Computed values

compound; symmetry; system; functional; remark; result; measured
Rb₂NaInF₆; I4/m; -; BLYP+D3(BJ); "doubtful; without LO-TO splitting"; highest optical phonon frequency at Γ 489 cm-1; -
AgAl; Cmme; -; DFT-PBEsol; -; atomic volume 16.2 Å³ per atom; AgAl (R-3m): volume 17.18 Å³/atom (diffraction)
ZnTe; R3m; -; DFT-PBEsol; -; atomic volume 27.9 Å³ per atom; ZnTe (F-43m): volume 28.08 Å³/atom (diffraction)
InNbCu4; F-43m; -; DFT-PBEsol; -; "density of states within about 0.2 eV of the Fermi energy 0.722 states/eV per atom; spin polarization ratio near the Fermi energy 50.00 %; maximum spin magnetic moment on a single atom 1.022 μ_B"; -
RbBaSb; P6₃/mmc; -; DFT-PBEsol; -; "elastic constant C33 41.90 GPa; elastic constant C44 17.43 GPa; VRH Poisson's ratio 0.234; longitudinal sound speed in the polycrystalline material 3.015 km s⁻¹; transverse acoustic velocity v_T in polycrystalline form 1.777 km s⁻¹; Debye temperature Θ_D from the average sound velocity 173.3 K"; -
HfV₃P₂; I4mm; -; PBEsol+SOC; -; density of states within about 0.2 eV of the Fermi energy 0.813 states/eV per atom; -
K2AuAs; Cmcm; -; AK13; -; "average ε_∞ 5.071; directionally averaged long-wavelength refractive index 2.252"; -
rhombohedral Bi₂Se₃; -; -; r²SCAN+D3(BJ); -; atomic volume 29.0 Å³ per atom; volume 28.38 Å³/atom (diffraction)
TiAgAu; I4mm; -; DFT-r2SCAN; -; lowest zone-center optical phonon frequency (negative if imaginary) 133.3 cm-1; -
FeNi₃S₄; P4̄3m; -; BEEF-vdW; -; formation energy from the elements -0.43 eV/atom; -
SrMg₂Cu₂; I4/mmm; -; MACE-MPA-0 (machine-learned potential); -; formation energy from the elements -0.09 eV/atom; -
TiCuCoAl; F-43m; on the lattice of TiIrCoAl; PBEsol+DMFT; -; "largest persistent d-electron local moment in the paramagnet 0.412 μ_B; largest instantaneous d-shell magnetic moment 1.620 μ_B; mass enhancement m*/m 1.417"; -
ordered YNaSTe₀.₅Se₀.₅; Amm2; -; DFT-PBEsol; -; "harmonic average of the effective mass of holes over crystal directions 0.331 mₑ; G_H 32.20 GPa; Hill Young's modulus E_H 80.74 GPa; ω_max(Γ) of the simulation cell 297.5 cm-1; formation energy referenced to the Cmmm phases of YNaSSe and YNaSTe 2.019 meV atom⁻¹; VRH Poisson's ratio 0.254"; -
AgAl3Sb2Te2; P-4m2; -; DFT-PBEsol; -; atomic volume 29.7 Å³ per atom; -
MnGaF6; R-3; -; SCAN+rVV10; -; "density of states within about 0.2 eV of the Fermi energy 0.421 states/eV per atom; spin polarization ratio near the Fermi energy 100 %; maximum spin magnetic moment on a single atom 3.746 μ_B"; -
Na₂AgI₃; Immm; -; DFT (LDA); -; electron band mass 0.23 mₑ; -
CuAgB₂S₄; I4̄; -; DFT (LDA); -; harmonic average of the effective mass of holes over crystal directions 0.763 mₑ; -
AlAsSe3; C2/m; -; rVV10; -; K_0 24 GPa; -
ScZrCo4; F-43m; -; PET-OMat-S (machine-learned potential); -; "G_H 57.54 GPa; Hill Young's modulus E_H 151.3 GPa; elastic constant C11 201.8 GPa; elastic constant C12 103.8 GPa; elastic constant C44 64.02 GPa; VRH Poisson's ratio 0.315"; -
MoSi₅C₆; P3m1; -; DFT-HSE06; -; calculated E_gap 0.00 eV; -
Ag₂ZnBr₄; I4̄; -; DFT (LDA); -; calculated direct band gap 1.606 eV; -
Sc₂NbSi₂; P4/mbm; -; SevenNet-l3i5 (machine-learned potential); without LO-TO splitting; highest optical phonon frequency at Γ 395 cm-1; -
SnSi₅; I4̄m2; -; PET-OMAD-S (machine-learned potential); -; formation energy from the elements 0.08 eV/atom; -
ordered Sn₀.₅Si₀.₅Ge₂N₄; Pm; -; DFT-HSE06; -; "G_H 78.58 GPa; Hill Young's modulus E_H 203.7 GPa; ω_max(Γ) of the simulation cell 983.3 cm-1; formation energy referenced to the Pm phases of SnSi₅N₈ and SnGe₅N₈ 21.38 meV atom⁻¹; VRH Poisson's ratio 0.296; empirical-model Hv 11.87 GPa"; -